DFT-r2SCAN predicts that Sr2FeTaO6 in P4/mmm (+3% biaxial strain in the (001) plane) has a lattice parameter a of 4.080 Å, a c of 7.935 Å, a mass density of 6.386 g/cm³, an average nearest-neighbor distance ⟨d<sub>NN</sub>⟩ of 2.134 Å, a shortest center-to-vertex distance in the O coordination polyhedron of 1.933 Å and a maximum first-shell O–neighbour separation r<sub>max</sub> of 2.040 Å.
DFT-r2SCAN gives Ce2HfO6 in P-3m1 a lattice parameter a of 3.767 Å, a c of 9.115 Å, a mass density of 8.224 g/cm³, an average nearest-neighbor distance ⟨d<sub>NN</sub>⟩ of 2.238 Å, a shortest center-to-vertex distance in the O coordination polyhedron of 2.115 Å and a maximum first-shell O–neighbour separation r<sub>max</sub> of 2.722 Å.
DFT-r2SCAN gives Pd<sub>7</sub>Au in Fm-3m a lattice parameter a of 7.884 Å, a mass density of 12.77 g/cm³ and an average nearest-neighbor distance ⟨d<sub>NN</sub>⟩ of 2.787 Å.
DFT-r2SCAN predicts that BaBiO<sub>3</sub> in Pm-3m (pressure: 2 GPa) has a lattice parameter a of 4.351 Å, a mass density of 7.946 g/cm³, an average nearest-neighbor distance ⟨d<sub>NN</sub>⟩ of 2.356 Å, a shortest center-to-vertex distance in the O coordination polyhedron of 2.176 Å, a maximum first-shell O–neighbour separation r<sub>max</sub> of 2.176 Å and a dilatation ΔV/V of -1.574 %. When BaBiO3 (orthorhombic) at ambient pressure is measured, the density is 7.88 g/cm³.
DFT-r2SCAN predicts that NiCuAl<sub>3</sub> in Imm2 has a lattice parameter a of 2.893 Å, a unit-cell edge length b of 3.174 Å, a c of 14.17 Å, a mass density of 5.187 g/cm³ and an average nearest-neighbor distance ⟨d<sub>NN</sub>⟩ of 2.514 Å.
DFT-r2SCAN predicts that YCo<sub>2</sub>NiGa<sub>4</sub> in R-3m (-0.5% [0001] uniaxial strain) has a lattice parameter a of 4.022 Å, a c of 25.38 Å, a mass density of 7.630 g/cm³, an average nearest-neighbor distance ⟨d<sub>NN</sub>⟩ of 2.486 Å, a shortest center-to-vertex distance in the Y coordination polyhedron of 2.937 Å and a maximum first-shell Y–neighbour separation r<sub>max</sub> of 2.937 Å.
DFT-r2SCAN gives BaCaPb in Pnma ((100) plane strained biaxially by -1.5%) a lattice parameter a of 9.037 Å, a unit-cell edge length b of 5.276 Å, a c of 9.596 Å, a mass density of 5.584 g/cm³, an average nearest-neighbor distance ⟨d<sub>NN</sub>⟩ of 3.364 Å and a shortest center-to-vertex distance in the Ca coordination polyhedron of 3.242 Å.
DFT-r2SCAN predicts that Y2ZnIn in P4/mmm has a lattice parameter a of 3.636 Å, a c of 7.410 Å, a mass density of 6.067 g/cm³, an average nearest-neighbor distance ⟨d<sub>NN</sub>⟩ of 3.132 Å and a shortest In nearest-neighbor distance of 3.249 Å.
DFT-r2SCAN predicts that SnSiO<sub>4</sub> in P312 has a lattice parameter a of 5.299 Å, a c of 19.17 Å, a mass density of 3.003 g/cm³, an average nearest-neighbor distance ⟨d<sub>NN</sub>⟩ of 1.756 Å, a shortest center-to-vertex distance in the Si coordination polyhedron of 1.603 Å and a maximum first-shell Si–neighbour separation r<sub>max</sub> of 1.616 Å.
DFT-PBEsol gives Cr<sub>5</sub>Ir in P4/mmm a lattice parameter a of 2.816 Å, a c of 8.833 Å, a mass density of 10.72 g/cm³, an average nearest-neighbor distance ⟨d<sub>NN</sub>⟩ of 2.438 Å, a shortest center-to-vertex distance in the Cr coordination polyhedron of 2.397 Å and a maximum first-shell Cr–neighbour separation r<sub>max</sub> of 2.816 Å.
DFT-PBEsol gives Fe<sub>3</sub>CoMnNi in P4mm ((001) plane strained biaxially by -1.6%) a lattice parameter a of 2.759 Å, a c of 8.646 Å, a mass density of 8.584 g/cm³, an average nearest-neighbor distance ⟨d<sub>NN</sub>⟩ of 2.415 Å, a shortest center-to-vertex distance in the Mn coordination polyhedron of 2.388 Å and a maximum first-shell Mn–neighbour separation r<sub>max</sub> of 2.426 Å.
DFT-HSE06 gives Al<sub>2</sub>Se<sub>3</sub>S<sub>2</sub> in Cm (+1% [010] uniaxial strain) a lattice parameter a of 10.40 Å, a unit-cell edge length b of 6.287 Å, a c of 7.322 Å, a mass density of 3.454 g/cm³, an average nearest-neighbor distance ⟨d<sub>NN</sub>⟩ of 2.333 Å and a shortest center-to-vertex distance in the Se coordination polyhedron of 2.448 Å.
DFT-PBEsol gives MnCo2Pt8 in C2/m (-2% biaxial strain in the (100) plane) a lattice parameter a of 14.08 Å, a unit-cell edge length b of 3.762 Å, a c of 5.959 Å, a mass density of 18.84 g/cm³, an average nearest-neighbor distance ⟨d<sub>NN</sub>⟩ of 2.627 Å and a shortest center-to-vertex distance in the Mn coordination polyhedron of 2.659 Å.
DFT-HSE06 predicts that Pb<sub>3</sub>MgS<sub>4</sub> in P4/mmm ((001) plane strained biaxially by +2%) has a lattice parameter a of 4.219 Å, a c of 11.51 Å, a mass density of 6.278 g/cm³, an average nearest-neighbor distance ⟨d<sub>NN</sub>⟩ of 2.732 Å, a shortest center-to-vertex distance in the Mg coordination polyhedron of 2.564 Å and a maximum first-shell Mg–neighbour separation r<sub>max</sub> of 2.983 Å.
DFT-r2SCAN predicts that BaSr<sub>2</sub>Hg<sub>4</sub> in Immm ((001) plane strained biaxially by -4.5%) has a lattice parameter a of 4.118 Å, a unit-cell edge length b of 4.805 Å, a c of 22.37 Å, a mass density of 8.364 g/cm³, an average nearest-neighbor distance ⟨d<sub>NN</sub>⟩ of 3.158 Å and a shortest center-to-vertex distance in the Ba coordination polyhedron of 3.514 Å.
DFT-HSE06 predicts that In<sub>2</sub>Al<sub>5</sub>Sb<sub>6</sub>As in R3m ((0001) plane strained biaxially by -3%) has a lattice parameter a of 4.257 Å, a c of 76.71 Å, a mass density of 4.841 g/cm³, an average nearest-neighbor distance ⟨d<sub>NN</sub>⟩ of 2.631 Å, a shortest center-to-vertex distance in the As coordination polyhedron of 2.558 Å and a maximum first-shell As–neighbour separation r<sub>max</sub> of 2.640 Å.
r2SCAN+D3(BJ) predicts that GeSeTe in Immm has a lattice parameter a of 3.759 Å, a unit-cell edge length b of 7.801 Å, a c of 12.32 Å, a mass density of 5.135 g/cm³, an average nearest-neighbor distance ⟨d<sub>NN</sub>⟩ of 2.478 Å and a shortest center-to-vertex distance in the Te coordination polyhedron of 2.597 Å. Experiment gives GeSeTe (α) a density of 5.6 g/cm³.
DFT-HSE06 predicts that SrGaAlS<sub>4</sub> in P4/nbm has a lattice parameter a of 7.491 Å, a c of 5.957 Å, a mass density of 3.105 g/cm³ and an average nearest-neighbor distance ⟨d<sub>NN</sub>⟩ of 2.388 Å.
r2SCAN+D3(BJ) gives RuO4 in C2/c (at 3 GPa) a lattice parameter a of 8.809 Å, a unit-cell edge length b of 4.125 Å, a c of 7.957 Å, a mass density of 4.245 g/cm³, an average nearest-neighbor distance ⟨d<sub>NN</sub>⟩ of 1.686 Å and a shortest center-to-vertex distance in the O coordination polyhedron of 1.686 Å. Experiment gives RuO4 (monoclinic, C2/c) at ambient pressure a density of 3.29 g/cm³ (relative density).
DFT-r2SCAN predicts that Mo3RuIrPt in Amm2 (-1.2% uniaxial strain along [001]) has a lattice parameter a of 8.964 Å, a unit-cell edge length b of 2.775 Å, a c of 14.28 Å, a mass density of 14.51 g/cm³, an average nearest-neighbor distance ⟨d<sub>NN</sub>⟩ of 2.717 Å and a shortest center-to-vertex distance in the Pt coordination polyhedron of 2.751 Å.
rVV10 gives PdTe<sub>2</sub>Br<sub>6</sub> in P-1 (pressure: 6 GPa) a lattice parameter a of 5.007 Å, a unit-cell edge length b of 6.073 Å, a c of 8.720 Å, a mass density of 5.700 g/cm³, an average nearest-neighbor distance ⟨d<sub>NN</sub>⟩ of 2.526 Å and a shortest center-to-vertex distance in the Te coordination polyhedron of 2.526 Å.
DFT-r2SCAN predicts that CrAs<sub>2</sub> in Pnn2 (pressure: 7.5 GPa) has a lattice parameter a of 5.334 Å, a unit-cell edge length b of 6.228 Å, a c of 2.993 Å, a mass density of 6.742 g/cm³, an average nearest-neighbor distance ⟨d<sub>NN</sub>⟩ of 2.422 Å and a shortest center-to-vertex distance in the As coordination polyhedron of 2.413 Å.
DFT-PBEsol gives WFe2Ni in P4/mmm (+1.6% biaxial strain in the (001) plane) a lattice parameter a of 3.667 Å, a c of 3.442 Å, a mass density of 12.71 g/cm³, an average nearest-neighbor distance ⟨d<sub>NN</sub>⟩ of 2.515 Å, a shortest center-to-vertex distance in the Fe coordination polyhedron of 2.515 Å and a maximum first-shell Fe–neighbour separation r<sub>max</sub> of 2.593 Å.
DFT-r2SCAN predicts that Au<sub>6</sub>InSn in Cmmm has a lattice parameter a of 7.354 Å, a unit-cell edge length b of 11.29 Å, a c of 3.707 Å, a mass density of 15.27 g/cm³, an average nearest-neighbor distance ⟨d<sub>NN</sub>⟩ of 2.802 Å and a shortest center-to-vertex distance in the Sn coordination polyhedron of 2.836 Å.
DFT-r2SCAN predicts that wurtz-stannite AgCd<sub>2</sub>GaS<sub>4</sub> has a lattice parameter a of 8.178 Å, a unit-cell edge length b of 6.932 Å, a c of 6.638 Å, a mass density of 4.683 g/cm³ and an average nearest-neighbor distance ⟨d<sub>NN</sub>⟩ of 2.381 Å. Experimentally, AgCd2GaS4 (Pmn21) has a = 8.139, b = 6.939, c = 6.601 Å (on the paper's own axes) and a density of 4.7557 g/cm³ (orthorhombic, X-ray density).
HSE06+D3 predicts that BClBrI in P2<sub>1</sub>/m ((010) plane strained biaxially by -1%) has a lattice parameter a of 6.648 Å, a unit-cell edge length b of 7.394 Å, a c of 6.684 Å, a mass density of 2.909 g/cm³, an average nearest-neighbor distance ⟨d<sub>NN</sub>⟩ of 1.866 Å and a shortest center-to-vertex distance in the Cl coordination polyhedron of 1.728 Å.
DFT-PBEsol gives HgSiSe in P3m1 a lattice parameter a of 3.681 Å, a c of 5.507 Å, a mass density of 7.907 g/cm³, an average nearest-neighbor distance ⟨d<sub>NN</sub>⟩ of 2.632 Å, a shortest center-to-vertex distance in the Se coordination polyhedron of 2.545 Å and a maximum first-shell Se–neighbour separation r<sub>max</sub> of 2.545 Å.
DFT-r2SCAN gives WV<sub>3</sub>O<sub>8</sub> in Cmmm ((001) plane strained biaxially by +1%) a lattice parameter a of 6.539 Å, a unit-cell edge length b of 6.632 Å, a c of 5.800 Å, a mass density of 6.134 g/cm³, an average nearest-neighbor distance ⟨d<sub>NN</sub>⟩ of 1.929 Å and a shortest center-to-vertex distance in the W coordination polyhedron of 1.931 Å.
r2SCAN+rVV10 predicts that HfRe<sub>2</sub>S<sub>3</sub>Se<sub>2</sub>Te in Cm ((001) plane strained biaxially by -0.8%) has a lattice parameter a of 17.03 Å, a unit-cell edge length b of 3.317 Å, a c of 6.840 Å, a mass density of 8.397 g/cm³, an average nearest-neighbor distance ⟨d<sub>NN</sub>⟩ of 2.466 Å and a shortest center-to-vertex distance in the Re coordination polyhedron of 2.350 Å.
r2SCAN+rVV10 predicts that GeSiC<sub>2</sub> in R3m has a lattice parameter a of 3.148 Å, a c of 16.15 Å, a mass density of 4.481 g/cm³ and an average nearest-neighbor distance ⟨d<sub>NN</sub>⟩ of 1.772 Å.
DFT-r2SCAN predicts that Sc3CuO in Cmcm (-1% uniaxial strain along [100]) has a lattice parameter a of 3.266 Å, a unit-cell edge length b of 11.35 Å, a c of 8.687 Å, a mass density of 4.424 g/cm³, an average nearest-neighbor distance ⟨d<sub>NN</sub>⟩ of 2.346 Å and a shortest center-to-vertex distance in the Sc coordination polyhedron of 2.253 Å.
DFT-r2SCAN predicts that Nb4Au in Fmmm (-1.2% uniaxial strain along [001]) has a lattice parameter a of 3.459 Å, a unit-cell edge length b of 4.424 Å, a c of 23.14 Å, a mass density of 10.66 g/cm³, an average nearest-neighbor distance ⟨d<sub>NN</sub>⟩ of 2.808 Å and a shortest center-to-vertex distance in the Au coordination polyhedron of 2.808 Å.